Simulation summary

rhombohedral Sb<sub>2</sub>Se<sub>2</sub>Te in R3m, atomically thin sheet, N = 2 layers | PBE+D3(BJ) (remark: doubtful) | ionization energy: 5.4 eV
rhombohedral Zr<sub>2</sub>Hf<sub>2</sub>CN<sub>3</sub> in R-3m, neutral carbon-site vacancy, 32-atom supercell, referenced to the pure elements | PET-OMat-S (machine-learned potential) | formation energy: 2.0 eV
tetragonal Ga<sub>3</sub>Fe in P4<sub>2</sub>/mnm, manganese substitutional on iron, x_Mn = 25% | GGA-PBEsol | lattice constant a: 6.195 Å | lattice constant c: 6.547 Å | mean distance from the doped site to its 9 nearest neighbours: 2.454 Å | change in volume per atom: 0.800 %
orthorhombic Mo<sub>2</sub>W<sub>5</sub> in Fmmm | GGA-PBE | lattice constant a: 3.177 Å | lattice constant b: 4.491 Å | lattice constant c: 31.49 Å | density: 16.43 g/cm³ | mean distance to the nearest neighbour: 2.747 Å | shortest distance between two atoms: 2.740 Å
nickeline (NiAs) in P63/mmc, neutral As-on-Ni antisite, 32-atom cell | r²SCAN | density of states within about 0.4 eV of the Fermi level: 0.495 states/eV per atom
rhombohedral Bi<sub>2</sub>Te<sub>2</sub>Se in R-3m, atomically thin sheet, N = 2 layers | HSE06@PBE | calculated band gap: 0.7 eV; vs observed: Bi2Te2Se (R-3m): band gap = 0.3 eV (n-type)
rock-salt ZnTe in Fm-3m | PBE+D3(BJ) | density of states within about 0.4 eV of the Fermi level: 0.414 states/eV per atom
6R-CaGe<sub>2</sub> in R-3m, (11-20) face, 4.0 Å thick film | GGA-PBEsol | calculated band gap: 0.0 eV
L12 Au<sub>3</sub>Pd in Pm-3m, neutral carbon in an interstitial position, supercell of 32 atoms | GGA-PBEsol | density of states within about 0.4 eV of the Fermi level: 0.319 states/eV per atom
monoclinic Cd<sub>5</sub>Zn<sub>3</sub>S<sub>4</sub>Se<sub>2</sub>Te<sub>2</sub> in Cm | Stillinger-Weber (force field) | volume: 26 Å³ per atom
Co3Sn2S2 in R-3m | r²SCAN (remark: doubtful: the moment doesn't fit the electron count, so bands are partly filled on this k-mesh) | largest spin moment on one atom: 1.061 μB; vs observed: ordered moment = 0.28 μB (for Co, roughly, at 8 K, by neutron diffraction, on co-aligned single crystals)
W<sub>2</sub>MoS<sub>6</sub>, atomically thin sheet | GFN1-xTB (tight binding) | calculated widest gap near the Fermi level: 1.719 eV | calculated gap between filled and empty levels: 1.719 eV